First-principles data

LaZn2GeO (Cmcm)
functional: PBEsol
remark: doubtful: it relaxed to a cell whose proportions differ from the given one's by over 8%
computed bandgap: 0.00 eV

MgScTi₄Ni₆ (I4/mmm), -2.4% uniaxial strain along [110]
functional: MACE-MPA-0 (machine-learned potential)
volume per atom: 14.2 Å^3/atom

La3CuZrS7 (P63), +1.2% biaxial strain in the (10-10) plane
functional: PET-MAD-S 1.6 (machine-learned potential)
remark: doubtful
volume per atom: 24.3 Å^3/atom

CHN (I4mm), at 2 GPa
functional: rev-vdW-DF2
computed minimum direct band gap: 5.995 eV

Ti₂TaSn (P4₂/mmc), +2% biaxial strain in the (001) plane
functional: PBEsol
volume per atom: 18.1 Å^3/atom

CsNa₂P (Fm3̄m)
functional: r²SCAN
computed bandgap: 1.36 eV

BaCd2P2 (P-3m1), -1.5% biaxial strain in the (11-20) plane
functional: HSE06@PBE
computed minimum direct band gap: 1.437 eV
measured: unstrained BaCd2P2 (P-3m1): band gap 1.46 eV (powder, photoluminescence)

γ-MoC (P6̄m2), +2% uniaxial strain along [1-100], other dimensions held
functional: r²SCAN
density of states N(E) averaged over approximately EF ± 0.2 eV: 0.203 states/eV per atom
average electron speed at the Fermi level: 5.706 10⁵ m/s
E_strained − E_unstrained: 8.185 meV per atom
uniaxial stress (+ tensile, − compressive): 12.37 GPa

Y3TiSn2N2 (P3m1)
functional: r²SCAN
density of states N(E) averaged over approximately EF ± 0.2 eV: 0.436 states/eV per atom
Voigt–Reuss–Hill shear modulus: 63.87 GPa
Young's modulus E in the Hill approximation: 160.0 GPa
C11: 182.6 GPa
C12: 67.14 GPa
C13: 63.72 GPa

2H-NbSe₂ (P6₃/mmc)
functional: LDA
remark: doubtful: a label or description may not fit the structure that was computed
volume per atom: 20.7 Å^3/atom
measured: volume 21.44 Å³/atom (diffraction)

Co3Pt8 (C2/m)
functional: PBEsol
volume per atom: 13.9 Å^3/atom

PtCoGeSi (P4mm), on the lattice of PtTiGeSi
functional: LDA
remark: doubtful
density of states N(E) averaged over approximately EF ± 0.2 eV: 0.685 states/eV per atom
spin polarization near the Fermi level: -23.79 %

W₂Ir₃Co₃ (P6̄m2), -1.5% biaxial strain in the (11-20) plane
functional: PBEsol+DMFT
largest screened d-shell local moment in the paramagnetic phase: 0.302 μB
largest instantaneous d-shell magnetic moment: 1.480 μB
quasiparticle mass enhancement 1/Z: 1.424

AgCu2Al5 (Cm)
functional: r2SCAN+SOC
computed bandgap: 0.00 eV

Fe₂CoPd₉ (P4/mmm), +4.5% shear strain between [001] and [100]
functional: EAM (force field)
E_strained − E_unstrained: 7.649 meV per atom
shear stress component: 3.882 GPa

Sr₂HfNbS₆ (P4/mmm)
functional: PBEsol
density of states N(E) averaged over approximately EF ± 0.2 eV: 0.219 states/eV per atom

BaLuMn2O6 (P4/mmm)
functional: PBEsol
D_calc: 7.730 g/cm³
mean nearest-neighbor separation: 2.043 Å
unit cell dimension a: 3.824 Å
length of lattice vector c: 7.613 Å
avg. NN distance at the Lu site (12 neighbors): 2.592 Å

Cd8GaSi (P1), on the lattice of In8GaSi
functional: HSE06
computed bandgap: 0.00 eV

Mg₂Cr₂O₇ (C2/m), spins parallel
functional: GAM
net magnetization: 0.18 μ_B/atom

AgCN (R3m)
functional: r2SCAN+D3(BJ)
volume per atom: 16.9 Å^3/atom

Gd2S3-type Y₂O₃
functional: HSE06
computed bandgap: 4.33 eV
measured: Y2O3 (cubic, Ia-3): band gap 5.6 eV

Nb₂MnSe₄ (C2/m), spins alternating (010) planes
functional: PBEsol
net magnetization: 0.00 μ_B/atom

CaGeP₂O₈ (C2/c)
functional: MACE-MPA-0+D3(BJ) (machine-learned potential)
ΔEf: -2.55 eV atom⁻¹

Cs3AuGe4 (Pmmn), -1% uniaxial strain along [010]
functional: r²SCAN
unit cell dimension a: 7.277 Å
unit cell dimension b: 13.03 Å
length of lattice vector c: 6.166 Å
D_calc: 5.036 g/cm³
mean nearest-neighbor separation: 2.964 Å
minimum first-shell distance around Ge: 2.545 Å
measured: Cs3AuGe4 (Pmmn): a = 7.179, b = 12.993, c = 6.122 Å (on the paper's own axes)